Within r²SCAN, Zr2MnVPt4 (Cmmm) is found to have a volume of 16.5 Å³ per atom. Within r²SCAN, InGaAl2N4 (R-3m) (-1% biaxial strain in the (0001) plane) is found to have a volume of 9.5 Å³ per atom. Within r²SCAN, PNO (I212121, orthorhombic) is found to have a volume of 12.4 Å³ per atom. Within r²SCAN+D4, CdAsS2Br (C2/m, monoclinic) is found to have a volume of 23.5 Å³ per atom. Hf2In2N (R-3m) (at 4 GPa) was studied in HSE12, where its volume equals 18.1 Å³ per atom. Within SevenNet-0 (machine-learned potential), CaIrSi3 (I4mm, tetragonal) is found to have a volume of 17.6 Å³ per atom. Within SevenNet-l3i5 (machine-learned potential), CuAl5 (P-1) is found to have a volume of 15.5 Å³ per atom. Within r²SCAN, Ga6P3SbAs2 (Cm, monoclinic) is found to have a volume of 22.4 Å³ per atom. Mg2CdO3 (P-3m1, trigonal) was studied in AM05, where its volume equals 10.8 Å³ per atom. In2Ga5P3As4 (R3m, rhombohedral) was studied in GFN1-xTB (tight binding), where its volume equals 23.7 Å³ per atom. YZrCu2Ge2 (P-6m2, hexagonal) was studied in HSE06, where its volume equals 17.8 Å³ per atom. MoSiGe (P3212, trigonal) was studied in optB88-vdW, where its volume equals 14.6 Å³ per atom. Within HISS, Cd4Cu4As3P (I4mm) is found to have a volume of 17.4 Å³ per atom. Within LDA, barium hexafluorosilicate (BaSiF6) (Fm-3m, cubic) is found to have a volume of 18.8 Å³ per atom. Experiment gives BaSiF6 (R-3m) a volume of 13.08 Å³/atom (diffraction). Sr2AuBiO6 (C2/m) (-0.8% biaxial strain in the (010) plane) was studied in r²SCAN, where its volume equals 15.0 Å³ per atom. Ag2GaInO4 (P-3m1, trigonal) was studied in PBEsol, where its volume equals 13.3 Å³ per atom. Within r²SCAN, ZnPt2In (Pmm2, orthorhombic) is found to have a volume of 16.0 Å³ per atom. Within PBEsol, Sc3GaN4 (I4/mmm) is found to have a volume of 10.8 Å³ per atom. Within r²SCAN, Rb3WO3F3 (R3, rhombohedral) is found to have a volume of 19.0 Å³ per atom. Within SOGGA, lithium monoboride (LiB) (P63/mmc, hexagonal) is found to have a volume of 10.6 Å³ per atom. MgCd2Zn2O5 (Imm2) was studied in PBEsol, where its volume equals 13.4 Å³ per atom. Within PBEsol, PtCu2Al (P4/mmm, tetragonal) is found to have a volume of 12.8 Å³ per atom. Ti3Mo3Au2 (R32, rhombohedral) was studied in r²SCAN, where its volume equals 16.1 Å³ per atom. Within HSE06, Pt3Ga (R-3m, rhombohedral) is found to have a volume of 14.8 Å³ per atom. Experiment gives Pt3Ga (P4/mbm) a volume of 14.76 Å³/atom (diffraction).